{"formula": "InGaAs2(110)/Ga interface", "xc": "r2SCAN with HSE06 band edges", "remark": "this method failed a lab check: a barrier's change between two contacts on one III–V crystal; this method failed a lab check: a barrier's change between two nitrides or other such compounds on Si or Ge", "n-SBH [eV]": 0.14, "p-SBH [eV]": 0.38}
{"formula": "B1 lithium bromide", "experiment": "LiBr (Fm-3m): highest zone-centre phonon = 170 cm⁻¹ (film, far-infrared transmission)", "xc": "LAK", "remark": "without LO-TO splitting", "ω_max(Γ) [cm-1]": 126}
{"formula": "MnTi3O8", "sg": "P63mc", "xc": "r2SCAN+SOC", "orbital contribution to the Mn magnetic moment with spins oriented along the c axis [μB]": -0.013, "orbital moment μ_L of Mn for spins parallel to the a axis [μB]": -0.014}
{"formula": "LaAu2Bi", "sg": "P63/mmc", "xc": "r2SCAN+rVV10", "Au quadrupolar coupling constant C_Q (absolute value) [MHz]": 122, "highest ν_NQR(Au) [MHz]": 61.0}
{"formula": "Ca8Ir2Zn", "sg": "Cm", "case": "193Ir Mössbauer resonance", "xc": "r²SCAN", "quadrupolar splitting for Ir [mm/s]": -1.13, "V_zz at the Ir nucleus [×10²¹ V/m²]": -7.23, "EFG asymmetry (Ir)": 0.28}
{"formula": "Lu2OsPd", "sg": "P4/mmm", "case": "189Os Mössbauer spectrum", "xc": "r²SCAN", "Os quadrupole coupling constant [mm/s]": 9.59, "V_zz at the Os nucleus [×10²¹ V/m²]": 13.5, "EFG asymmetry (Os)": 0.00}
{"formula": "LaIrP2", "sg": "R-3m", "case": "193Ir Mössbauer resonance", "xc": "r²SCAN", "quadrupolar splitting for Ir [mm/s]": 1.13, "V_zz at the Ir nucleus [×10²¹ V/m²]": 7.36, "EFG asymmetry (Ir)": 0.00}
{"formula": "Rb2Nd2NpS6", "sg": "C2/m", "xc": "r2SCAN+rVV10", "size of the spin moment μ_S per neptunium atom with spin-orbit interaction, neglecting 4f moments [μB]": 2.77}